Ta8Ru3Cd in P4/mmm by DFT (LDA) -> density of states within about 0.4 eV of the Fermi level 0.857 states/eV per atom
cubic CsSrH3 in Pm-3m by DFT (r2SCAN) -> volume 23.0 Å³/atom
Y2CuAl in P4/mmm by PET-OMat-S (machine-learned potential) (remark: without LO-TO splitting) -> highest zone-center phonon 240 cm-1
triclinic C22H10Cl4N2 in P-1, at 4 GPa by PBEsol+D3(BJ) -> electron effective mass 1.27 m_e
monoclinic Zr2InSe4 in P2/m by DFT (r2SCAN) -> density of states within about 0.2 eV of the Fermi level 0.380 states/eV per atom
tetragonal CsMg4Bi3 in P4/mmm by DFT (r2SCAN) -> lattice constant a 4.811 Å, lattice constant c 11.69 Å, density 5.261 g/cm³, mean distance to the nearest neighbour 3.069 Å
monoclinic C18H10Cl2N2O4 in P2_1/c by BEEF-vdW -> volume 11.4 Å³/atom [expt.: volume 10.73 Å³/atom (305 K, diffraction)]
monoclinic Cu4LiAl in C2/m by DFT (r2SCAN) -> lattice constant a 8.157 Å, lattice constant b 3.565 Å, lattice constant c 5.245 Å, density 6.621 g/cm³, mean distance to the nearest neighbour 2.551 Å, β of the conventional cell 108.6 °
Ti2AlC MAX phase in P63/mmc, -3% uniaxial strain along [1-100], other dimensions held by DFT-PBEsol -> density of states within about 0.2 eV of the Fermi level 0.355 states/eV per atom, energy relative to the unstrained cell 13.12 meV/atom, uniaxial stress, positive in tension -10.34 GPa
Pb3O4 in Pbam by optB88-vdW -> hole mass (harmonic mean over directions) 0.750 m_e
CuAl2S3I in Cm by hybrid DFT (HSE06) -> calculated band gap 2.80 eV
monoclinic FeS2I in C2/m, +4.5% biaxial strain in the (001) plane, other dimensions held by GAM -> magnetic moment 0.00 μB/atom